Calculated properties

Crystal; Space group; System; measured; Functional; Remark; Net magnetic moment [μB per atom]
VSnSe4; P2/m; +3.6% uniaxial strain along [001]; -; PBE+D3(BJ); -; 0.11
TaVN₂; P4/mmm, No. 123; -; -; WC; -; 0.18
PtCrO₃; R3̄, No. 148; -; -; DFT-r2SCAN; -; 0.00
SrYFe4O7; C2; -; -; PBE+U; -; 0.00
MnLaYO₄; I4mm, No. 107; -; -; DFT-PBE; -; 0.51
CoPtFe₂; P2/m, No. 10; -; -; DFT-PBE; -; 1.86
CuNiBr₄; -; sheet; -; vdW-DF-cx; -; 0.46
AuCuF₂; R3m, No. 160; at 1.5 GPa; -; DFT-PBE; -; 0.06
ordered NiHf₀.₅Ti₀.₅O₃; R3, No. 146; -; -; RPBE; -; 0.40
samarium sesquioxide; P3̄m1, No. 164; -; -; DFT (LDA); -; 2.00
Mn₃Se₂; P4mm, No. 99; -; -; DFT-PBEsol; -; 1.17
Na2VCS; P-6m2; -; -; DFT-PBEsol; -; 0.25
cubic monostrontium ruthenate; Pm3̄m, No. 221; at 5 GPa; SrRuO3 (orthorhombic perovskite, Pnma) at ambient pressure: saturation moment per atom 0.32 μB (single crystal, magnetization); DFT-PBEsol; -; 0.26
MnZnO₂; P3m1, No. 156; +3% biaxial strain in the (0001) plane; -; DFT-PBE; -; 1.24
Li3Fe3PdO8; R-3m; +0.8% biaxial strain in the (0001) plane; -; DFT-r2SCAN; -; 1.00
SmY; P6₃/mmc, No. 194; -; -; DFT (LDA); not the ground state; 3.42